| compound | symmetry | lab value | functional | E_form [eV per atom] |
|---|---|---|---|---|
| Fe5Cs2O9 | P-3m1 | - | r²SCAN+rVV10 | -1.7 |
| Cu2ScS3 | R3m | - | GGA-PBE | -0.9 |
| FeNaH3 | Pm-3m | - | GGA-PBEsol | 0.0 |
| Sn2Ti5Si | I4/mcm | - | r²SCAN | -0.6 |
| AlPdTi | P-62m | - | r²SCAN | -0.7 |
| GaCsBr3 | Fm-3m | - | rev-vdW-DF2 | -1.2 |
| Pm4Lu2O9 | C2/m | - | r²SCAN | -3.7 |
| HoOCl | P4/nmm | formation enthalpy -995.4 kJ/mol (powder, 298 K, oxide melt drop solution calorimetry) | GGA-PBE | -3.1 |
| AlHg2AgS4 | I-42m | - | r²SCAN+rVV10 | -0.5 |
| CrRbCl3 | P4/mbm | - | r²SCAN+U | -1.7 |
| MoCeBa2O6 | P4/mnc | - | r²SCAN+U | -3.1 |
| Os2Na3O7 | I4/mmm | - | r²SCAN | -1.4 |